DFT results

compound & symmetry & case & functional & remark & result & experiment \\
\hline
magnesite (MgCO3) & R-3c & - & HSE06@PBE & - & calculated Eg^dir 7.668 eV & - \\
wurtzite ZnTe & - & +0.8% strain applied along the [0001] axis & bond-order (force field) & - & energy difference ΔE with respect to the unstrained lattice 0.377 meV atom⁻¹; axial stress under uniaxial loading (tensile positive) 0.559 GPa & - \\
In & I4/mmm, No. 139 & -1.2% strain applied along the [100] axis & GGA-PBEsol & - & density 7.459 g/cm³ & unstrained In (distorted ccp, I4/mmm): density 7.31 g/cm³ \\
ordered Ta0.5Nb0.5P & Pc, No. 7 & - & PET-OMAD-S (machine-learned potential) & - & cell volume per atom 15.5 Å³/atom & - \\
LiHg & Pm-3m, No. 221 & at the lattice parameters of LiAg & GGA-PBEsol & - & electronic density of states near the Fermi level (within about 0.2 eV) 0.259 states/eV per atom; mean Fermi speed 13.35 10⁵ m/s & - \\
zinc blende AgI & - & - & GGA-PBEsol & - & cell volume per atom 33.5 Å³/atom & volume 34.31 Å³/atom (diffraction) \\
hcp Sn & P63/mmc & - & GFN1-xTB (tight binding) & - & cell volume per atom 20.1 Å³/atom & Sn (I41/amd): volume 27.06 Å³/atom (298 K, diffraction) \\
TiAlN2 & P4/mmm, No. 123 & - & DFT-LDA & - & elastic modulus C13 163.0 GPa; elastic modulus C33 493.3 GPa; elastic modulus C44 202.4 GPa; Poisson's ratio (Voigt–Reuss–Hill average) 0.215; longitudinal sound velocity vl (polycrystalline) 10.73 km/s; aggregate shear-wave velocity VS 6.470 km/s & - \\
hexagonal MoP & - & - & PET-OMAD-S (machine-learned potential) & without LO-TO splitting & maximum zone-center phonon frequency (no LO-TO splitting) 401 cm-1 & highest zone-centre phonon 409 cm⁻¹ (single crystal, Raman at room temperature) \\
WTiC2 & P-6m2, No. 187 & - & GGA-PBEsol & - & E_form -0.23 eV per atom & - \\
Mg3Bi2 & P-3m1 & on the lattice of Mg3Sb2 & PET-OMAD-S (machine-learned potential) & - & elastic modulus C44 23.65 GPa; Poisson's ratio (Voigt–Reuss–Hill average) 0.332; longitudinal sound velocity vl (polycrystalline) 3.550 km/s; aggregate shear-wave velocity VS 1.780 km/s; Debye temperature from elastic constants 201.4 K & unstrained Mg3Bi2 (P-3m1): longitudinal speed of sound 3.12 km/s (polycrystal, resonant ultrasound spectroscopy), transverse speed of sound 1.52 km/s, Debye temperature 175 K (single crystal, calorimetric, T^3 term of low-temperature heat capacity) \\
PtAu & R-3m, No. 166 & - & GGA-PBE & - & electronic density of states near the Fermi level (within about 0.2 eV) 0.588 states/eV per atom; mean Fermi speed 6.365 10⁵ m/s; polarization-averaged intraband plasma energy 6.681 eV; Drude ħω_p (ab-plane component) 6.952 eV; bare c-axis plasma frequency ωp,c 6.101 eV; direction-averaged resistivity scaling figure of merit (ρ0λ) 8.409 10⁻¹⁶ Ω m² & - \\